Computed values

formula & symmetry & system & lab value & functional & remark & result \\
\hline
Cu2HgSiSe4 & I-42m & - & Cu2HgSiSe4 (wurtz-stannite, Pmn21): density 6.248 g/cm³ (300 K, X-ray) & r²SCAN & - & lattice constant a 5.754 Å; lattice constant c 10.88 Å; density 6.192 g/cm³; mean distance to the nearest neighbour 2.381 Å; mean distance from Cu to its 4 nearest neighbours 2.413 Å \\
hexagonal potassium indium oxide KInO2 & P63/mmc & - & - & r²SCAN & - & lattice constant a 3.305 Å; lattice constant c 12.23 Å; density 5.337 g/cm³; mean distance to the nearest neighbour 2.343 Å; shortest distance from K to its first shell of neighbours 2.707 Å; longest distance from K to its first shell of neighbours 2.707 Å \\
ferroelectric orthorhombic hafnia & - & at 2.5 GPa & HfO2 (phase not stated) at ambient pressure: density 10.108 g/cm³ (X-ray diffraction) & r²SCAN & - & lattice constant a 5.203 Å; lattice constant b 4.993 Å; lattice constant c 5.018 Å; density 10.72 g/cm³; mean distance to the nearest neighbour 2.048 Å; shortest distance from Hf to its first shell of neighbours 2.020 Å \\
LiCdInSe3 & Cm & - & - & r²SCAN & - & lattice constant a 14.09 Å; lattice constant b 4.235 Å; lattice constant c 6.019 Å; density 4.812 g/cm³; mean distance to the nearest neighbour 2.557 Å; β of the conventional cell 115.2 ° \\
monoclinic LiPS & P21/m & - & - & r²SCAN & doubtful & lattice constant a 4.585 Å \\
CsRbK4Te2H2 & I4/mmm & - & - & r²SCAN & - & lattice constant a 7.729 Å; lattice constant c 11.21 Å; density 3.133 g/cm³; mean distance to the nearest neighbour 2.970 Å; shortest distance from Te to its first shell of neighbours 3.865 Å; longest distance from Te to its first shell of neighbours 3.915 Å \\
Li2TeF6 & P-31m & - & - & HSE06 & - & lattice constant a 5.060 Å; lattice constant c 4.726 Å; density 4.048 g/cm³; mean distance to the nearest neighbour 2.040 Å \\
tetragonal rhodium palladium nickel germanide RhPdNi2Ge2 & P4mm & - & - & r²SCAN & - & lattice constant a 3.559 Å; lattice constant c 6.237 Å; density 9.922 g/cm³; mean distance to the nearest neighbour 2.391 Å \\
cubic Ir-Pd-Cu-Ga compound IrPdCuGa & F-43m & - & - & r²SCAN & - & lattice constant a 5.994 Å; density 13.32 g/cm³; mean distance to the nearest neighbour 2.595 Å; shortest distance from Ga to its first shell of neighbours 2.595 Å; longest distance from Ga to its first shell of neighbours 2.595 Å \\
tetragonal Hf-Rh-Ni compound HfRh2Ni & P4/mmm & - & - & r²SCAN & - & lattice constant a 3.907 Å; lattice constant c 3.742 Å; density 12.88 g/cm³; mean distance to the nearest neighbour 2.705 Å \\
Heusler FeCo2Ge & Fm-3m & - & a = 5.738 Å (Heusler) & r²SCAN & - & lattice constant a 5.703 Å; density 8.822 g/cm³; mean distance to the nearest neighbour 2.469 Å \\
Al4P3As & I-42m & - & - & r²SCAN & - & lattice constant a 5.522 Å; lattice constant c 11.04 Å; density 2.720 g/cm³; mean distance to the nearest neighbour 2.380 Å; shortest distance from P to its first shell of neighbours 2.369 Å; longest distance from P to its first shell of neighbours 2.378 Å \\
trigonal In3NPAs & P3m1 & at 2 GPa & - & r²SCAN & - & lattice constant a 3.967 Å; lattice constant c 9.870 Å; density 5.731 g/cm³; mean distance to the nearest neighbour 2.360 Å; shortest distance from As to its first shell of neighbours 2.545 Å; longest distance from As to its first shell of neighbours 2.593 Å \\
Sc2FeRuIn2 & Amm2 & - & - & HSE06 & - & lattice constant a 4.666 Å; lattice constant b 4.664 Å; lattice constant c 9.753 Å; density 7.455 g/cm³; mean distance to the nearest neighbour 2.731 Å; shortest distance from Ru to its first shell of neighbours 2.694 Å \\
orthorhombic Nb-W-Mo compound NbW2Mo9 & Immm & -0.75% biaxial strain in the (010) plane & - & r²SCAN & - & lattice constant a 4.444 Å; lattice constant b 9.007 Å; lattice constant c 9.426 Å; density 11.65 g/cm³; mean distance to the nearest neighbour 2.717 Å; shortest distance from W to its first shell of neighbours 2.711 Å \\
C54 titanium digermanide & Fddd & -0.5% biaxial strain in the (001) plane & TiGe2 (Fddd): a = 8.618, b = 5.037, c = 8.796 Å (powder XRD, on the paper's own axes); unstrained TiGe2 (TiSi2 type, Fddd): density 6.69 g/cm³ (X-ray) & r²SCAN & - & lattice constant a 5.020 Å; lattice constant b 8.582 Å; lattice constant c 8.752 Å; density 6.804 g/cm³; mean distance to the nearest neighbour 2.618 Å; shortest distance from Ge to its first shell of neighbours 2.618 Å \\
trigonal Sn2TiS3Se3 & P3m1 & - & - & r2SCAN+rVV10 & - & lattice constant a 3.667 Å; lattice constant c 18.12 Å; density 4.865 g/cm³; mean distance to the nearest neighbour 2.573 Å; shortest distance from Sn to its first shell of neighbours 2.577 Å; longest distance from Sn to its first shell of neighbours 2.667 Å \\
tetragonal Ir (iridium) & I4/mmm & - & - & r²SCAN & - & lattice constant a 3.335 Å; lattice constant c 2.653 Å; mean distance from the Ir site to its 10 nearest neighbours 2.695 Å \\
orthorhombic titanium niobium boride TiNb3B4 & Pmm2 & - & - & r²SCAN & - & lattice constant a 3.137 Å; lattice constant b 3.281 Å; lattice constant c 8.708 Å; density 6.853 g/cm³; mean distance to the nearest neighbour 2.128 Å \\
YScAlN3 & C2/m & - & - & HSE06 & - & lattice constant a 10.49 Å; lattice constant b 3.196 Å; lattice constant c 8.985 Å; density 4.921 g/cm³; mean distance to the nearest neighbour 2.145 Å; β of the conventional cell 114.6 ° \\
In3Bi2 & C2/m & - & - & r²SCAN & - & lattice constant a 8.708 Å; lattice constant b 4.994 Å; lattice constant c 7.562 Å; density 7.700 g/cm³; mean distance to the nearest neighbour 3.149 Å; mean distance from Bi to its 7 nearest neighbours 3.206 Å \\
orthorhombic CuF2 (cupric fluoride) & Cmce & - & CuF2 (P21/c): density 4.85 g/cm³ & r2SCAN+D3(BJ) & - & lattice constant a 5.150 Å; lattice constant c 4.680 Å; density 5.027 g/cm³; mean distance to the nearest neighbour 1.898 Å; mean distance from Cu to its 4 nearest neighbours 1.898 Å \\
RhCuTe4 & P2/m & +0.8% uniaxial strain along [100] & - & r²SCAN & - & lattice constant a 5.455 Å; lattice constant b 3.964 Å; lattice constant c 7.202 Å; density 7.219 g/cm³; mean distance to the nearest neighbour 2.621 Å; shortest distance from Cu to its first shell of neighbours 2.577 Å \\
rhombohedral WTe3Se8 & R-3m & - & - & r2SCAN+rVV10 & - & lattice constant a 7.890 Å; lattice constant c 18.15 Å; density 6.101 g/cm³; mean distance to the nearest neighbour 2.645 Å; shortest distance from Te to its first shell of neighbours 2.808 Å; longest distance from Te to its first shell of neighbours 2.813 Å \\